{"formula": "NiAs-type NbS", "sg": "P63/mmc", "case": "-2.25% uniaxial strain along [11-20], other dimensions held", "xc": "r2SCAN+SOC", "density of states within about 0.2 eV of the Fermi level [states/eV per atom]": 0.641, "mean Fermi velocity [10⁵ m/s]": 5.421, "energy relative to the unstrained cell [meV/atom]": 6.398, "uniaxial stress, positive in tension [GPa]": -5.929}
{"formula": "N-Nb2O5", "sg": "C2/m", "case": "-3.6% biaxial strain in the (001) plane", "xc": "r2SCAN", "remark": "doubtful: the cell isn't fully relaxed", "volume [Å³/atom]": 13.3, "expt.": "unstrained Nb2O5 (C2/c): volume = 11.91 Å³/atom (diffraction)"}
{"formula": "L12 Pt3Ag", "sg": "Pm-3m", "case": "+1% uniaxial strain along [110]", "xc": "HSEsol", "theoretical band gap [eV]": 0.00}
{"formula": "Cs₃AuGe₄", "sg": "Pmmn, #59", "case": "+2.4% (001) biaxial strain", "xc": "PBEsol", "volume [Å³/atom]": 36.6, "expt.": "unstrained Cs3AuGe4 (Pmmn): volume = 35.69 Å³/atom (diffraction)"}
{"formula": "Fe₃Co₃Pt₂Ni₂", "sg": "P4mm, #99", "xc": "PBEsol+DMFT", "theoretical band gap [eV]": 0.00}
{"formula": "SrCu₃Ge₄O₁₂", "sg": "Im3̄, #204", "case": "-1% (001) biaxial strain", "xc": "PBEsol", "magnetic moment [μB/atom]": 0.15}
{"formula": "Hf2ZrTi3Ge2Si", "sg": "Amm2", "xc": "MACE-MPA-0 (machine-learned potential)", "formation energy [eV/atom]": -0.77}
{"formula": "FePd₂Ag", "sg": "P4/mmm, #123", "xc": "PBEsol", "lattice constant a [Å]": 2.764, "lattice constant c [Å]": 7.524, "density [g/cm³]": 10.88, "mean distance to the nearest neighbour [Å]": 2.638}
{"formula": "Co₄Pd₅", "sg": "I4/mmm, #139", "xc": "SevenNet-0 (machine-learned potential)", "shear modulus (Hill average) [GPa]": 54.54, "Young's modulus (Hill average) [GPa]": 146.5, "elastic constant C11 [GPa]": 235.8, "elastic constant C12 [GPa]": 86.97, "elastic constant C13 [GPa]": 138.5, "elastic constant C33 [GPa]": 198.2}
{"formula": "NbSn₂S₆", "sg": "C2/m, #12", "case": "uniaxial [001] strain of -1.5%", "xc": "r2SCAN+D3(BJ)", "volume [Å³/atom]": 22.1}
{"formula": "CrAl2", "sg": "Pnma", "case": "spins ferromagnetic", "xc": "SOGGA", "magnetic moment [μB/atom]": 0.50}
{"formula": "Fr₃HBr₂", "sg": "P3̄m1, #164", "case": "using the Fr₃HCl₂ cell parameters", "xc": "HSE06", "elastic constant C33 [GPa]": 19.18, "elastic constant C44 [GPa]": 11.37, "Poisson's ratio (Hill average)": 0.319, "longitudinal speed of sound in a polycrystal [km/s]": 2.002, "transverse speed of sound in a polycrystal [km/s]": 1.032, "elastic Debye temperature [K]": 98.28}
{"formula": "BiAlCl₆", "sg": "R3̄, #148", "xc": "PBEsol", "elastic constant C33 [GPa]": 59.52, "elastic constant C44 [GPa]": 28.34, "Poisson's ratio (Hill average)": 0.226, "longitudinal speed of sound in a polycrystal [km/s]": 3.719, "transverse speed of sound in a polycrystal [km/s]": 2.214, "elastic Debye temperature [K]": 252.9}
{"formula": "InGa7Se7S", "sg": "P3m1", "case": "at 3 GPa", "xc": "LDA", "theoretical smallest direct gap [eV]": 0.751}
{"formula": "Mn₅Co", "sg": "Cmmm, #65", "xc": "LDA", "remark": "doubtful", "magnetic moment [μB/atom]": 0.04}
{"formula": "PrCuAl₃", "sg": "I4mm, #107", "case": "using the PrAgAl₃ cell parameters", "xc": "HSE06", "theoretical band gap [eV]": 0.00}
{"formula": "CaMg₃La₂Ni₄", "sg": "C222, #21", "xc": "MACE-MPA-0 (machine-learned potential)", "bulk modulus [GPa]": 57}
{"formula": "WMo₂CrC₄", "sg": "Imm2, #44", "case": "Imm2 ordering, 67% unlike pairs", "xc": "SCAN+rVV10", "remark": "doubtful: it includes the strain energy of another functional's geometry", "energy relative to the Amm2 order [meV/atom]": -0.283}
{"formula": "MgCoIrSn", "sg": "F-43m", "case": "-3% biaxial strain in the (110) plane", "xc": "WC", "density of states within about 0.2 eV of the Fermi level [states/eV per atom]": 0.517, "mean Fermi velocity [10⁵ m/s]": 3.340, "spin polarisation near the Fermi level [%]": 16.23, "largest spin moment on one atom [μB]": 0.166}
{"formula": "alpha-Sc", "xc": "BEEF-vdW", "density of states within about 0.2 eV of the Fermi level [states/eV per atom]": 2.011, "mean Fermi velocity [10⁵ m/s]": 2.255, "shear modulus (Hill average) [GPa]": 32.31, "Young's modulus (Hill average) [GPa]": 80.87, "Poisson's ratio (Hill average)": 0.251, "longitudinal speed of sound in a polycrystal [km/s]": 5.641, "expt.": "shear modulus = 29.7 GPa (α), Young's modulus = 75.2 GPa (298 K), Poisson's ratio = 0.279 (α), longitudinal speed of sound = 5.57 km/s (polycrystal, transducer transit time)"}
{"formula": "Mg₂PN₃", "sg": "Cmc2₁, #36", "case": "-2.4% (100) biaxial strain", "xc": "HSE06", "volume [Å³/atom]": 10.4, "expt.": "unstrained Mg2PN3 (Cmc21): volume = 10.87 Å³/atom (diffraction)"}
{"formula": "RhCu₇", "sg": "Fm3̄m, #225", "case": "+2% equibiaxial strain in (001), other strain components zero", "xc": "r2SCAN", "density of states within about 0.2 eV of the Fermi level [states/eV per atom]": 0.445, "energy relative to the unstrained cell [meV/atom]": 10.18, "mean in-plane stress, positive in tension [GPa]": 6.557}
{"formula": "C4H7BrINTe2", "sg": "Cc", "case": "at 3 GPa", "xc": "r2SCAN", "hole mass (harmonic mean over directions) [m_e]": 2.363}
{"formula": "Fe6Co2PdNi", "sg": "P4mm", "xc": "MACE-MPA-0 (machine-learned potential)", "elastic constant C44 [GPa]": 119.1, "Poisson's ratio (Hill average)": 0.326, "longitudinal speed of sound in a polycrystal [km/s]": 5.828, "transverse speed of sound in a polycrystal [km/s]": 2.962, "elastic Debye temperature [K]": 429.0}